Ni2MnGa (Fm-3m) by vdW-DF2 → lattice parameter a 5.954 Å; vs expt.: a = 5.82 Å (L2_1 Heusler, austenite, above martensitic transformation, approximate, neutron diffraction)
C16 Zr₂Ni by vdW-DF-cx → E_f -0.36 eV atom⁻¹; vs expt.: formation enthalpy -112 kJ/mol (powder, calorimetry)
Pb₃Bi(PO₄)₃ (Cc) by B3LYP → theoretical direct band gap 5.43 eV
Rb3Sb2Br9 (P-3m1) by HSEsol → theoretical Eg 2.29 eV; vs expt.: optical gap 2.48 eV
CeRu₄P₁₂ (Im3̄) by PBE+D3 → theoretical Eg 0.17 eV; vs expt.: optical gap 0.2 eV (filled skutterudite, optical)
3C-SiC (F4̄3m) by r²SCAN+rVV10 → longitudinal sound velocity 12.4 km/s, transverse sound velocity vt 7.93 km/s, θ_Debye 1181 K; vs expt.: longitudinal speed of sound 11.2 km/s (cubic), Debye temperature 1200 K (3C, 300 K); SiC (phase not stated): transverse speed of sound 7.27 km/s (approximate)
Cr₂(SO₄)₃ (R3̄) by SCAN → V/N 12.3 Å^3/atom; vs expt.: volume 12.30 Å³/atom (diffraction)
KGaSnSe₄ (I222) by PBE0 → theoretical direct band gap 3.54 eV; vs expt.: KGaSnSe4 (γ, cubic, Pa-3): band gap 2.1 eV
nantokite (CuCl) by BLYP → stiffness matrix element C33 48.7 GPa, stiffness matrix element C44 17.8 GPa, stiffness matrix element C66 17.8 GPa; vs expt.: C44 15.7 GPa (cubic ZnS structure)
ZrB12 (Fm-3m) by DFT-PBEsol → lattice parameter a 7.365 Å; vs expt.: a = 7.408 Å (cubic)
aeschynite-type CaTa₂O₆ by r²SCAN+rVV10, corrected for spin-orbit coupling → E_f -3.33 eV atom⁻¹
SrCd2Sb2 (P-3m1) by PBE0 → theoretical direct band gap 1.18 eV
C-type Gd₂O₃ by B3LYP → V/N 16.2 Å^3/atom; vs expt.: volume 15.70 Å³/atom (diffraction)
pyrochlore Cd₂Re₂O₇ by B3LYP → E_f -1.49 eV atom⁻¹
U₃Si (I4/mcm) by BLYP → magnetic moment per atom 0.00 μB/atom
TiNiSb (F4̄3m) by revPBE → theoretical Eg 0.00 eV